Computed values

Compound & Symmetry & System & lab value & Functional & Remark & Result \\
\hline
YCAt & C2/m & - & - & r2SCAN+D4 & - & formation energy -0.91 eV/atom \\
tetragonal magnesium germanium nitride & #122 & - & - & r2SCAN+rVV10 & - & formation energy -0.76 eV/atom \\
InGa3S4 & P3m1 & - & - & r2SCAN+rVV10 & - & r2SCAN Boltzmann-transport lattice thermal conductivity κl along the best-conducting direction at room temperature 26.19 W/m·K \\
NiAl2O4 & Imma & temperature: 300 & - & Boltzmann equation in r2SCAN+U & - & mean relative phonon linewidth at room temperature (BTE, r2SCAN+U) 0.60 %; relative contribution of phonon coherences to the lattice thermal conductivity at room temperature (BTE, r2SCAN+U) 1.00 % \\
orthorhombic O4SeTe & #62 & - & - & HSE06 & without LO-TO splitting & highest Γ-point phonon frequency 874 cm⁻¹ \\
rhombohedral Bi3Sb4 & #166 & - & - & r2SCAN+D4 & - & volumetric mass density 8.49 g/cm3; E_hull (compound itself excluded from the hull) 74 meV atom⁻¹; Fermi-level density of states 0.56 per eV per atom \\
tetragonal CaHf3S6 & #141 & - & - & r2SCAN+rVV10 & - & average interband ε2 from 800 to 2500 nm 5.0; spectrally averaged (700–1350 nm) volume-normalised absorption of a small nanosphere in water 20.7 μm² per μm³; spectrally averaged (400–700 nm) volume-normalised absorption of a small nanosphere in water 6.2 μm² per μm³ \\
(20-1)-oriented monoclinic Bi14O24S surface & #8 & - & - & r²SCAN & - & surface energy 0.33 J/m² \\
orthorhombic CoOsRe3 & #51 & - & - & r²SCAN & - & modulus of elasticity in shear 184 GPa; Young's modulus 469 GPa \\
trigonal Nb6O11V3 & #164 & - & - & r2SCAN+U & - & bulk modulus B 212 GPa \\
WO3 & P3 & - & WO3 (monoclinic, P21/c): formation enthalpy = -842.7 kJ/mol (298 K) & r²SCAN & - & formation energy -2.29 eV/atom \\
cubic beryllium tungstate & #216 & - & - & HSE06 & - & computed energy gap 6.31 eV \\
orthorhombic AlAsGe2Si2 & #31 & - & - & HSE06 & - & computed Eg (direct) 1.28 eV \\
Li3Pt4Ge & Cmmm & - & - & r²SCAN & - & computed energy gap 0.00 eV \\
tetragonal Ba5O4 & #139 & - & - & r²SCAN & - & optical transmission window width above the lowest-energy plasmon 0.00 eV; photon-energy span of the hyperbolic band 0.13 eV; chroma C* 26; L* value 46; CIE a* 19; colour coordinate b* 18 \\
trigonal AlMoSi & #153 & - & - & r²SCAN & - & cell volume per atom 14.2 Å³ per atom \\
orthorhombic O20Sn7Ti3 & #65 & - & - & r²SCAN & - & computed Eg (direct) 2.38 eV \\
calcite-type chromium(III) borate & - & temperature: 300 & - & Boltzmann equation in r2SCAN+U & without scattering by spins & κl,avg (300 K, phonon BTE, r2SCAN+U) 49.46 W/m·K; lowest directional κL at room temperature (r²SCAN+U) 46.4 W/m·K; lattice thermal conductivity anisotropy κ_max/κ_min at room temperature (r2SCAN+U, BTE) 1.10 \\
tetragonal AgAlIn2Li2Te6 & #122 & - & - & r²SCAN & - & modulus of elasticity in shear 13 GPa; Young's modulus 35 GPa \\
triclinic Ge5Ni4Te3 & #2 & - & - & r²SCAN & - & formation energy -0.11 eV/atom \\
orthorhombic FGaO4Se & #62 & - & - & HSE06 & - & formation energy -1.31 eV/atom \\
(112)-oriented orthorhombic Cs3F10KNa2O2Y2 surface & #71 & - & - & r2SCAN+rVV10 & perhaps lowered by a distortion & surface energy 0.49 J/m² \\
Cd2AsBr & Pmc21 & - & - & r2SCAN+rVV10 & - & average effective mass of the heavier carrier 0.81 m_0 \\
hexagonal barium monoxide & #194 & - & BaO (Fm-3m): shear modulus = 35.4 GPa & r²SCAN & - & modulus of elasticity in shear 15 GPa; Young's modulus 41 GPa \\